Computed values

With PBE, we obtain for Au4Cu (R-3m) a volume of 16.9 Å³ per atom.

Calculations on a sheet of Hf3S4Se2 (+1% uniaxial strain in its plane, at right angles to a shortest lattice vector, other dimensions held) with PBE0@PBE yield an ionization potential of 6.82 eV.

With rigid-ion Morse (force field), we obtain for zirconium titanate (No. 119) (ε_biax = -1% in the (001) plane) (remark: without LO-TO splitting) a highest zone-center phonon frequency of 979 cm⁻¹. In experiments on unstrained ZrTiO4 (alloy, Pbcn), the highest zone-centre phonon is 799 cm⁻¹ (Raman spectroscopy).

Calculations on ReMoSe₄ (No. 187) with LDA yield a density of states within about 0.2 eV of the Fermi level of 0.621 states/eV per atom, a spin polarisation near the Fermi level of 2.95 % and a largest spin moment on one atom of 0.127 μB.

Calculations on SnAlBa (No. 187) with PET-MAD-S 1.6 (machine-learned potential) yield a lowest optical phonon at the zone centre (negative if imaginary) of 12.09 cm⁻¹.

Calculations on cubic perovskite LAO (under +2.25% shear between [001] and [110]) with PBEsol yield an energy relative to the unstrained cell of 2.703 meV/atom and a shear stress of 3.601 GPa.

With PBE, we obtain for Bi2RuFeO6 (R3) (-3% biaxial strain in the (0001) plane) a net magnetic moment of 0.40 μB per atom.

Calculations on CuAuZr₂Si₄ (No. 115) with PW91 yield a density of states within about 0.2 eV of the Fermi level of 0.423 states/eV per atom.

Calculations on antimony sulfoiodide (No. 62) (under +3% shear between [010] and [100]) with PET-OMAD-S+D3(BJ) (machine-learned potential) yield an energy relative to the unstrained cell of 1.511 meV/atom and a shear stress of 0.624 GPa.

Calculations on ScAlO₃ (No. 12) with r²SCAN (remark: doubtful) yield a hole mass (harmonic mean over directions) of 2.411 m_e.

With HSE06+SOC, we obtain for h-BN (P63/mmc) a computed band gap of 4.85 eV. Experimentally, it has a band gap of 5.9 eV (hexagonal, direct).

With HSE06, we obtain for a two-dimensional structure of Sn₃ZnO₄ (at the lattice parameters of CdSn₃O₄) (remark: doubtful) an electron affinity of 2.35 eV.

Calculations on Ge₂BiSbTe₅ (No. 1) (33% unlike-species pairs, P1 ordering) with SevenNet-l3i5 (machine-learned potential) yield an energy relative to the Cm order of 1.324 meV/atom.

With PBE, we obtain for Nb3W3C5 (Cm) a computed band gap of 0.00 eV.

Calculations on LaSbTe (No. 129) (ε_biax = +1.6% in the (110) plane, all other strains zero) with PBE yield a mean distance to the nearest neighbour of 3.218 Å, a shortest distance from Te to its first shell of neighbours of 3.262 Å and a longest distance from Te to its first shell of neighbours of 3.441 Å.

Calculations on Al₃Ag (No. 65) (+1.6% uniaxial deformation along [010], cell otherwise fixed) with PBE yield a density of states within about 0.2 eV of the Fermi level of 0.357 states/eV per atom.

Calculations on Sc2GaAlO6 (P-6m2) with PBEsol (remark: doubtful: it includes the strain energy of another functional's geometry) yield a formation energy of -3.06 eV per atom.

Calculations on SrZn2N2 (P-3m1) with r²SCAN yield a volume of 13.5 Å³ per atom.

With PBE, we obtain for CuPtCo (No. 107) a volume of 13.0 Å³ per atom.

With PBEsol, we obtain for SnMg₁₄Sb (No. 38) (ε_biax = -2.4% in the (001) plane, all other strains zero) a mean distance to the nearest neighbour of 3.057 Å, a shortest distance from Sn to its first shell of neighbours of 3.066 Å and a longest distance from Sn to its first shell of neighbours of 3.318 Å.

Calculations on FePI (No. 31) ([010] axis strained uniaxially by -2%) with revPBE yield an energy relative to the unstrained cell of 2.136 meV/atom and a uniaxial stress, positive in tension of -1.771 GPa.

Calculations on NaLiO (P63/mmc) with SCAN yield a mean electron effective mass of 0.45 electron masses.

Calculations on Al₄RhIr₃ (No. 229) with r²SCAN yield a volume of 13.4 Å³ per atom.

Calculations on In3GaN4 (P3m1) with PBEsol yield a volume of 14.5 Å³ per atom.